First-principles data

According to N12, a Lu substitutional on Sr in tetragonal O3SrTi (1 in 8) (remark: doubtful) has a M_tot per cell of 0.290 μ_B and a highest spin moment of any atom of 0.034 μ_B.
According to r2SCAN+SOC, the (100) surface of PdTe5 [P2/m] (5.1 Å film) (remark: doubtful: it includes the strain energy of another functional's geometry) has a surface formation energy of 0.31 J m⁻².
At the DFT-HSE06 level, a K substitutional on Rb in cubic I6PdRb2 (1 in 8) shows a calculated widest gap in the density of states around EF of 0.696 eV and a calculated energy gap between occupied and unoccupied states of 0.696 eV.
At the DFT-r2SCAN level, HgLi2S3SnTe [Cm, No. 8] shows an average volume per atom of 25.2 A^3/atom.
At the DFT-PBEsol level, LiSr4Bi3O12 [Im-3m] shows a calculated band gap of 0.58 eV.
At the DFT-HSE06 level, the (101) AgCu5Zn4 surface [P4/mmm, No. 123] (11.4 Å film) (remark: doubtful: it includes the strain energy of another functional's geometry) shows a surface formation energy of 1.34 J m⁻².
At the GAM level, AuSb [R-3m, No. 166] shows a density of states within about 0.4 eV of the Fermi energy of 0.470 states/eV per atom.
According to DFT-HSE06, a neutral As monovacancy (next to 2 Ga and 2 In) in Al2As6GaIn3 [Cm, No. 8] (36-atom cell) has a calculated widest gap in the density of states around EF of 0.831 eV and a calculated energy gap between occupied and unoccupied states of 0.000 eV.
At the MS-B86bl level, the (001) InSTe surface [P21/c, No. 14] (13.2 Å film) shows a conduction band minimum below the vacuum level of 4.75 eV.
According to DFT-HSE06, a Nb substitutional on Hf in CoHfSi [Pnma, No. 62] (1 in 8) has a density of states within about 0.4 eV of the Fermi energy of 0.451 states/eV per atom.
At the DFT-PBEsol level, the (010) surface of Zr2Ti2C3 [C2/m] (8.1 Å film) shows a work function φ of 3.20 eV.
As measured, BaCuFSe (P4/nmm) has an ionisation energy of 5.17 eV (film, XPS/UPS). According to HISS+SOC, the (100) BaCuFSe surface [P4/nmm, No. 129] (4.2 Å film) has an ionization potential of 4.64 eV.
According to PET-OMAD-S (machine-learned potential), Pt8W [I4/mmm, No. 139] has a bulk modulus B of 271 GPa.
According to DFT-r2SCAN, Ag13Pd3 [Amm2, No. 38] has an a-axis lattice constant of 8.206 angstrom, a unit cell dimension b of 7.944 angstrom and a c-axis length of 8.221 angstrom.
At the DSH level, an In substitutional on Al in AlMg2NaS4 [I-42m, No. 121] (1 in 8) shows a calculated widest gap in the density of states around EF of 5.406 eV and a calculated energy gap between occupied and unoccupied states of 5.406 eV.
According to HSE12s, AlCNbW [P-3m1, No. 164] has a density of states within about 0.4 eV of the Fermi energy of 0.340 states/eV per atom.